Calculated properties

According to BLYP, Ni3N [P6322] (-1.2% biaxial strain in the (10-10) plane) has a calculated E$_{gap}$ of 0.00 eV.
At the LDA+SOC level, SiSe$_{2}$ (silicon(IV) selenide) [No. 140] shows a calculated E$_{gap}$ of 1.43 eV. When SiSe2 (phase not stated) is measured, the band gap is 2.4 eV.
According to SCAN, ScPt$_{2}$Ga [No. 123] has a calculated E$_{gap}$ of 0.00 eV.
According to HSE06, In6WO12 [R-3] has a calculated E$_{gap}$ of 3.69 eV.
According to HSE06, L11 PdPt has a calculated E$_{gap}$ of 0.00 eV.
At the HSE06 level, GaAl$_{4}$N$_{5}$ [No. 87] (+1.5% uniaxial strain along [001], other dimensions held) shows a calculated E$_{gap}$ of 4.61 eV.
At the revM06 level, SrLaPSe [R3m] (+0.8% biaxial strain in the (0001) plane) shows a calculated E$_{gap}$ of 2.97 eV.
According to ωB97X, NBrCl [No. 2] has a calculated E$_{gap}$ of 8.21 eV.
At the TASK level, AlTaO$_{4}$ (aluminum orthotantalate) [No. 109] shows a calculated E$_{gap}$ of 3.97 eV.
According to r²SCAN, BiSeO [No. 139] (+2% uniaxial strain along [001]) has a calculated E$_{gap}$ of 0.65 eV.
At the rev-vdW-DF2 level, NbSi$_{2}$ (niobium disilicide) [No. 63] shows a calculated E$_{gap}$ of 0.00 eV. In the lab, NbSi2 (P6222) shows a band gap of 0 eV (a metal, no gap).
According to vdW-DF-C09, MoAs2 [Pa-3] has a calculated E$_{gap}$ of 0.00 eV. In experiments on MoAs2 (C2/m), the band gap is 0 eV (a metal, no gap).